Simulation summary

Zn7Se6Te [R3m]
functional: DFT (PBEsol)
volume: 23 Å³ per atom

Fe7Pd2 [P-3m1]
functional: DFT (PBEsol)
volume: 12 Å³ per atom

UPd2Si2 [I4/mmm]
functional: MS1
volume: 16 Å³ per atom
expt.: volume = 17.67 Å³/atom (diffraction)

Ca2SnO4 [Pbam], ε_biax = -1.5% in the (010) plane
functional: MS-B86bl
volume: 13 Å³ per atom
expt.: unstrained Ca2SnO4 (Pbam): volume = 13.02 Å³/atom (diffraction)

C7H6P2 [P21]
functional: r²SCAN+D3(BJ)
volume: 12 Å³ per atom

Si2CGe [Pmc21]
functional: r²SCAN-L
volume: 15 Å³ per atom

Ag7Pb3 [C2/m]
functional: DFT (PBEsol)
volume: 20 Å³ per atom

SnPt3Te8 [P2/m], -1.5% biaxial strain in the (010) plane
functional: DFT (PBEsol)
remark: doubtful: it relaxed to a cell whose proportions differ from the given one's by over 8%
volume: 25 Å³ per atom